DFT results

Formula  Symmetry  Case  Functional  Remark  Result  experiment
HfTiO4  P21212  -  HSE  -  net magnetic moment 0.0 μB/atom  -
S24 Sc4 Zr9  Cm  -  r2SCAN+rVV10  -  shear modulus 26 GPa; Young's modulus 65 GPa  -
NaTaTe2  P63/mmc  (20-21) surface  r²SCAN  perhaps lowered by a distortion  surface energy 0.3 J/m2  -
Ru5Al3  Im-3m  -  r²SCAN  -  shear modulus 118 GPa; Young's modulus 303 GPa  -
Cs2 Te9 Zr6  P-62m  -  rev-vdW-DF2  -  net magnetic moment 0.0 μB/atom  -
NbMn  Pm-3m  (110) surface, no spin  r²SCAN  -  surface energy 3.0 J/m2  -
ZnRh4O8  Imm2  (311) surface  r²SCAN  -  surface energy 1.2 J/m2  -
Zn2Sn2AsP3  C2  (101) surface  r²SCAN  -  surface energy 0.8 J/m2  -
Cu2SiTe2Se  Cmc21  -  r2SCAN+rVV10  -  shear modulus 29 GPa; Young's modulus 75 GPa  -
Al3 Co2 O12 Si2 Y1  I4_1/acd  -  r2SCAN+U  -  net magnetic moment 0.0 μB/atom  -
Ba6 O25 Sr4 V6  P1  (010) surface plane  r²SCAN  -  surface energy 0.6 J/m2  -
TlLu7Ge4O20  P1  -  an optimally tuned hybrid (PBE-based)  -  tuned share of exact exchange at short range 24.8 %; spread of the Wannier function that it's tuned on 2.32 Å²  -
6H-SrMnO3  -  -  HSE  -  largest atomic moment 2.53 μB; magnetisation 0.00 T; lead of parallel spins over the best other order -74 meV per magnetic atom  SrMnO3 (Pm-3m): ordered moment = 2.6 μB (for Mn, 77 K, neutron diffraction)
CuAlGe2P4  Pc  -  r²SCAN  -  bulk modulus 92 GPa  -
Au2 N2 Ti3  R-3m  (0001) surface plane  r²SCAN  -  adsorption energy of whole H2O in r2SCAN -0.28 eV  -
TlSe-type TlInS2  I4/mcm  -  HSE  -  formation energy -0.6 eV/atom  -
B5 Mo3 Nb1  Cmcm  -  r²SCAN  -  bulk modulus 317 GPa  -
Cl2 S3 Zn4  Pmn2_1  (010) surface plane  r2SCAN+rVV10  -  ionization energy 8.1 eV  -
SrPtSb-type BaPtAs  -  -  r²SCAN  -  bulk modulus 75 GPa  -
B8 Hf5 Sn2  P-6m2  -  r²SCAN  -  elongation of the equilibrium shape 1; flatness of the equilibrium shape 5.27; share of the equilibrium shape on its main form of face 70 %; mean surface energy of the equilibrium shape 1.06 J/m²; formation energy of a 5 nm particle -0.720 eV per atom; sphericity of the equilibrium shape 0.61  -
Ag1 Au1 S3 Te1  P2_1/m  (10-1) surface plane  r²SCAN  -  surface energy 0.2 J/m2  -
Ba6Mg2MnHfMo2O18  Immm  -  r2SCAN+U  -  volume 13 Å³/atom  -
Ag47 Rh1 S24  Amm2  -  r2SCANh  -  formation energy -0.1 eV/atom  -
Al1 As1 B1 Bi1 O6  P2_1  (10-1) surface plane  r²SCAN  -  surface energy 0.7 J/m2  -